Calculated properties

[PBEsol] SnGe6Si (Cm), +1.5% biaxial strain in the (001) plane: density of states within about 0.2 eV of the Fermi level = 0.050 states/eV per atom, energy relative to the unstrained cell = 4.162 meV/atom, mean in-plane stress, positive in tension = 1.848 GPa
[r2SCAN+rVV10] zinc germanium nitride (P-6m2), at 1 GPa: density of states within about 0.2 eV of the Fermi level = 0.356 states/eV per atom
[vdW-DF-C09] Cu3Au-type Nb3Si: density of states within about 0.2 eV of the Fermi level = 1.023 states/eV per atom, mean Fermi velocity = 3.351 10⁵ m/s
[PBE] TaFeP2Br2 (P-6m2): density of states within about 0.2 eV of the Fermi level = 0.522 states/eV per atom
[PBEsol] Fe6CoMn (Pmm2), at 4 GPa: density of states within about 0.2 eV of the Fermi level = 1.172 states/eV per atom
[r2SCAN] B1 indium arsenide: density of states within about 0.2 eV of the Fermi level = 0.539 states/eV per atom, mean Fermi velocity = 7.871 10⁵ m/s, shear modulus (Hill average) = 32.39 GPa, Young's modulus (Hill average) = 84.50 GPa, elastic constant C11 = 145.2 GPa, elastic constant C12 = 35.49 GPa; vs lab value: InAs (F-43m): shear modulus = 29.5 GPa (isotropic average of measured elastic constants), Young's modulus = 74 GPa
[r2SCAN] ω-zirconium: density of states within about 0.2 eV of the Fermi level = 0.840 states/eV per atom, mean Fermi velocity = 3.715 10⁵ m/s
[LDA] AlBAsSb (R3m), +1.5% biaxial strain in the (0001) plane: density of states within about 0.2 eV of the Fermi level = 0.142 states/eV per atom
[r2SCAN] SnAlSr (P-6m2): density of states within about 0.2 eV of the Fermi level = 0.359 states/eV per atom, mean Fermi velocity = 6.741 10⁵ m/s
[LDA] Co2Fe3 (Fmmm), +2.25% biaxial strain in the (001) plane, other dimensions held: density of states within about 0.2 eV of the Fermi level = 1.230 states/eV per atom, spin polarisation near the Fermi level = -45.44 %, largest spin moment on one atom = 2.480 μB
[PBE] W3Mo2 (Fmmm), -3% biaxial strain in the (001) plane: density of states within about 0.2 eV of the Fermi level = 0.532 states/eV per atom, mean in-plane stress, positive in tension = -17.71 GPa
[PBE] Y2PdInGe4 (P4/mmm): density of states within about 0.2 eV of the Fermi level = 0.497 states/eV per atom
[LDA] Co6PtMn (P4/mmm), on the lattice of MnFeCo6 (remark: doubtful): density of states within about 0.2 eV of the Fermi level = 1.607 states/eV per atom, largest spin moment on one atom = 0.664 μB
[PBEsol] AlTi5SiC3 (R3m), on the lattice of Hf5AlSiC3: density of states within about 0.2 eV of the Fermi level = 0.398 states/eV per atom
[LDA] WNbTe4 (P-6m2): density of states within about 0.2 eV of the Fermi level = 0.578 states/eV per atom
[PBE] In2Al5 (R-3m), +2.4% uniaxial strain along [11-20], other dimensions held: density of states within about 0.2 eV of the Fermi level = 0.453 states/eV per atom, energy relative to the unstrained cell = 2.611 meV/atom, uniaxial stress, positive in tension = 1.722 GPa
[PBEsol] ilmenite FeTiO3 (R-3), +2% uniaxial strain along [0001]: density of states within about 0.2 eV of the Fermi level = 0.407 states/eV per atom, spin polarisation near the Fermi level = -100 %, largest spin moment on one atom = 3.356 μB, energy relative to the unstrained cell = 2.544 meV/atom, uniaxial stress, positive in tension = 3.986 GPa; vs lab value: unstrained FeTiO3 (ilmenite, R-3): ordered moment = 4 μB (for Fe)
[LDA] MoP2 (C2/m), +1% uniaxial strain along [010]: density of states within about 0.2 eV of the Fermi level = 0.236 states/eV per atom, energy relative to the unstrained cell = 1.287 meV/atom, uniaxial stress, positive in tension = 2.828 GPa
[LDA (VWN)] NiAl (C2/m), +2% biaxial strain in the (010) plane (remark: doubtful: the average over energy may be far from the value at the Fermi level itself, and can even change the other way): density of states within about 0.2 eV of the Fermi level = 0.521 states/eV per atom
[PBE] NiPtCo2Fe4 (C2/m), +2% biaxial strain in the (001) plane, other dimensions held: density of states within about 0.2 eV of the Fermi level = 0.956 states/eV per atom, spin polarisation near the Fermi level = -66.56 %, largest spin moment on one atom = 2.709 μB, energy relative to the unstrained cell = 13.28 meV/atom, mean in-plane stress, positive in tension = 8.400 GPa
[WC] B2 MgAg: density of states within about 0.2 eV of the Fermi level = 0.277 states/eV per atom, mean Fermi velocity = 13.23 10⁵ m/s
[PBEsol] δ-Al3Ni2 (P-3m1): density of states within about 0.2 eV of the Fermi level = 0.269 states/eV per atom
[rev-vdW-DF2] Pt3TeSSe4 (Cm), at 3 GPa: density of states within about 0.2 eV of the Fermi level = 0.246 states/eV per atom
[LDA] MoPtSe3Te (P3m1): density of states within about 0.2 eV of the Fermi level = 0.439 states/eV per atom